tetragonal Cs2Tl2BrCl5 (space group I4mm, No. 107) by HSE06@PBE -> computed electronic band gap 1.3 eV
TiCo2Al (space group P4/mmm) by LDA -> computed electronic band gap 0.0 eV
trigonal InGa2N3 (space group P3m1, No. 156), [11-20]–[0001] shear strain: +4.5% by HSE06@PBE -> computed electronic band gap 1.3 eV
monoclinic W3MoS5Se3 (space group Pm, No. 6), at 8 gigapascals by GFN1-xTB (tight binding) -> computed electronic band gap 1.1 eV
cubic PbHfO3 (space group Pm-3m, No. 221) by LDA -> computed electronic band gap 2.4 eV [measured: PbHfO3 (perovskite, Pbam): band gap 3.4 eV (optical measurement)]
trigonal K2Sn2AsSb (space group P3m1, No. 156), -1% uniaxial deformation along [1-100] by GLLB-SC -> computed electronic band gap 0.6 eV
tetragonal Cs2PbGeI6 (space group P4/mmm, No. 123) by PBEsol -> computed electronic band gap 0.8 eV
rhombohedral Li2NbVF6 (space group R3, No. 146), [0001]–[11-20] shear strain: +1.12% by LDA (remark: doubtful) -> computed electronic band gap 0.4 eV
monoclinic Hf2ZrTiSi4 (space group Pm, No. 6) by PBE -> computed electronic band gap 0.0 eV
hexagonal ordered Sn0.5Si0.5C (space group P63mc, No. 186), -0.5% uniaxial deformation along [0001] by GW (G0W0 from PBE) -> computed electronic band gap 1.7 eV
monoclinic ordered Sn0.2Ge0.1Si0.7 (space group Cm, No. 8), (010) in-plane biaxial strain of +2% by PBE -> computed electronic band gap 0.2 eV
Cd2STe (space group Cm) by HSE06 -> computed electronic band gap 1.0 eV
MgHgSeTe (space group R3m) by HSE06@PBE -> computed electronic band gap 1.0 eV
MgZn4O5 (space group P3m1), P3m1 order with 10% unlike pairs by HSE06@PBE -> computed electronic band gap 2.7 eV [measured: Zn0.8Mg0.2O (alloy, wurtzite, P63mc): optical gap 3.75 eV (film, 300 K, nominal composition, Mg fraction 0.1725 by EDX, Tauc plot of absorption)]
monoclinic FeTi2P2Cl2 (space group Cm, No. 8) by vdW-DF-cx+U (remark: doubtful) -> computed electronic band gap 0.0 eV
tetragonal Mn6Co2CN (space group P4/mmm, No. 123) by PBE -> computed electronic band gap 0.0 eV
WMoO6, sheet, +0.75% biaxial strain in its plane by HSE03 -> computed electronic band gap 2.2 eV
orthorhombic Sn2Si3CGe4 (space group Imm2, No. 44), (001) in-plane biaxial strain of -1% by PBEsol -> computed electronic band gap 0.0 eV
phenacite-type Ge3N4 by HSE06@PBE -> computed electronic band gap 3.6 eV
Fe2PtNi (space group Pmmm) by revPBE -> computed electronic band gap 0.0 eV
tetragonal Al4PSbAs2 (space group I-4, No. 82) by PBE0 -> computed electronic band gap 2.4 eV
orthorhombic NbW2Mo2Si10 (space group Fmmm, No. 69), (100) in-plane biaxial strain of +1.6% by PBEsol -> computed electronic band gap 0.0 eV
rhombohedral ordered Ge0.5Sn0.5N (space group R-3m, No. 166), at 5 gigapascals by PBE -> computed electronic band gap 0.0 eV
rhombohedral ordered Sn0.5Ge0.5Te (space group R-3m, No. 166), [1-100]–[0001] shear strain: +4.5% by B3LYP -> computed electronic band gap 0.5 eV